DFT results

- LaRuFeSi2 (I-4m2): WC electronic density of states near the Fermi level (within about 0.4 eV) 0.668 states/eV per atom
- TaNbCAs (P6₃mc), W-on-Ta substitution, site fraction 1/8: r2SCAN meta-GGA electronic density of states near the Fermi level (within about 0.4 eV) 0.337 states/eV per atom
- BaYMnS₄ (P2₁/m), Cs-on-Ba substitution, site fraction 1/4: DFT (PBEsol) electronic density of states near the Fermi level (within about 0.4 eV) 0.311 states/eV per atom, spin polarisation near the Fermi level 94.95 %, total spin magnetic moment of the cell 15 μB, maximum atom-resolved spin moment 3.067 μB
- TbCo₃B₂ (P6/mmm): DFT (PBEsol) electronic density of states near the Fermi level (within about 0.4 eV) 1.329 states/eV per atom, spin polarisation near the Fermi level -63.86 %, maximum atom-resolved spin moment 6.001 μB; vs experiment: ordered moment 5.4 μB (for Tb, neutron scattering)
- AuCu₆Ga (P6̄m2), neutral missing Cu atom (site 2 of 2), 24 atoms/cell: DFT (PBEsol) electronic density of states near the Fermi level (within about 0.4 eV) 0.287 states/eV per atom
- PtAg3 (Pm-3m), Fe substituting for Ag, 16.7% Fe: AM05 electronic density of states near the Fermi level (within about 0.4 eV) 0.647 states/eV per atom, spin polarisation near the Fermi level -60.27 %, total spin magnetic moment of the cell 3.789 μB, maximum atom-resolved spin moment 3.198 μB
- V₂WRh (P4/mmm): vdW-DF electronic density of states near the Fermi level (within about 0.4 eV) 1.104 states/eV per atom
- Nb₅Si₂P (Fmmm), Sb-on-P substitution, site fraction 1/4: HSE12s electronic density of states near the Fermi level (within about 0.4 eV) 0.423 states/eV per atom
- Ba₂InTe₄ (P2₁/m), neutral missing In atom, 28 atoms/cell: r2SCAN+D4 (remark: doubtful: the cells may differ in a second way, such as a distortion that only some of them made, so their differences needn't come from the stated change) electronic density of states near the Fermi level (within about 0.4 eV) 0.535 states/eV per atom
- Si₃CGe₂ (P3m1), Sb-on-Ge substitution (site 1 of 2), site fraction 1/8: DFT-LDA electronic density of states near the Fermi level (within about 0.4 eV) 0.172 states/eV per atom
- RhPt₂Zn₄ (I4/mmm): r2SCAN-L electronic density of states near the Fermi level (within about 0.4 eV) 0.282 states/eV per atom
- Zr₆RuBi₂ (P31m): r2SCAN+SOC electronic density of states near the Fermi level (within about 0.4 eV) 0.861 states/eV per atom
- Sr₂HfAlO₆ (Fm3̄m), Zr-on-Sr substitution, site fraction 1/8: r2SCAN meta-GGA electronic density of states near the Fermi level (within about 0.4 eV) 0.440 states/eV per atom
- V₃Cr₅ (P4/mmm), neutral O interstitial, 32 atoms/cell: r2SCAN meta-GGA electronic density of states near the Fermi level (within about 0.4 eV) 0.614 states/eV per atom
- Ag2Au6Sn (Imm2): PBEsol+D3(BJ) electronic density of states near the Fermi level (within about 0.4 eV) 0.313 states/eV per atom
- Hf₄SnC₂Bi (P6̄m2): HSE06 hybrid DFT (remark: doubtful) electronic density of states near the Fermi level (within about 0.4 eV) 0.323 states/eV per atom
- Sr₂CuO₃ (Immm), C-on-O substitution (next to 1 Cu), site fraction 1/15: SOGGA electronic density of states near the Fermi level (within about 0.4 eV) 0.266 states/eV per atom
- Hf5CN4 (I4/mmm), neutral Hf vacancy (next to 4 C and 2 N), 50-atom cell: r2SCAN meta-GGA electronic density of states near the Fermi level (within about 0.4 eV) 0.233 states/eV per atom
- B2 NiAl (Pm-3m), Cr substituting for Ni, 25% Cr: HSE03 (remark: doubtful: the average over energy may be far from the value at the Fermi level itself, and can even change the other way) electronic density of states near the Fermi level (within about 0.4 eV) 0.245 states/eV per atom
- CaCo2As2 (I4/mmm): DFT (PBEsol) electronic density of states near the Fermi level (within about 0.4 eV) 0.649 states/eV per atom, spin polarisation near the Fermi level 8.45 %, maximum atom-resolved spin moment 0.599 μB; vs experiment: ordered moment 0.37 μB (for Co, 10 K, saturation magnetisation)
- ScNi₄Au (F4̄3m): DFT (PBEsol) electronic density of states near the Fermi level (within about 0.4 eV) 1.109 states/eV per atom
- Hf₃Co₂NiSi₃ (P3m1): DFT (PBEsol) electronic density of states near the Fermi level (within about 0.4 eV) 0.486 states/eV per atom
- MgAu₆Zn₅ (C2/m), neutral N interstitial, 24 atoms/cell: r2SCAN+D3(BJ) electronic density of states near the Fermi level (within about 0.4 eV) 0.235 states/eV per atom
- TiNiCu₄Al₂ (Pmmm), biaxial ε∥ = +1% on (010) ≡ {100}_tet: LDA+SOC electronic density of states near the Fermi level (within about 0.4 eV) 0.583 states/eV per atom